First-principles data

bismuthinite (bismuth sulfide) [Pnma] (using the r2SCAN-rVV10 relaxed structure) was studied in HLE17, where its calculated energy gap equals 1.90 eV. In the lab, it shows a band gap of 1.27 eV.
cubic boron arsenide was studied in r2SCAN+D3, where its calculated energy gap equals 1.36 eV. Experimentally, it has a band gap of 1.83 eV (zincblende, single crystal, UV-Vis transmission).
Within HSEsol, BFeO4Pb [Pnma] is found to have a calculated energy gap of 3.46 eV.
Within rVV10, Ag2NbP2S8 [Pnma] is found to have a calculated energy gap of 1.49 eV.
Within mTASK, cadmium chloride [R-3m] (using the r2SCAN-rVV10 relaxed structure) is found to have a calculated energy gap of 6.06 eV. Experiment gives CdCl2 (R-3m) a band gap of 6.4 eV (single crystal, near-normal-incidence reflectance).
sodium beta-alumina (NaAl11O17) was studied in B3LYP, where its calculated energy gap equals 6.75 eV. When it is measured, the band gap is 6.0 eV (β-alumina).
EuCd2P2 [P-3m1] was studied in r2SCANh, where its calculated energy gap equals 0.79 eV. When EuCd2P2 (P-3m1) is measured, the band gap is 1.23 eV (4 K, infrared transmission edge).
Within QSGW with the vertex, Zn2P2S6 [C2/m] (on the r2SCAN+rVV10 structure) is found to have a calculated energy gap of 3.66 eV. In experiments on Zn2P2S6 (C2/m), the optical gap is 3.3 eV (taking the gap as direct, at room temperature, from a Tauc plot of absorption, on a single crystal).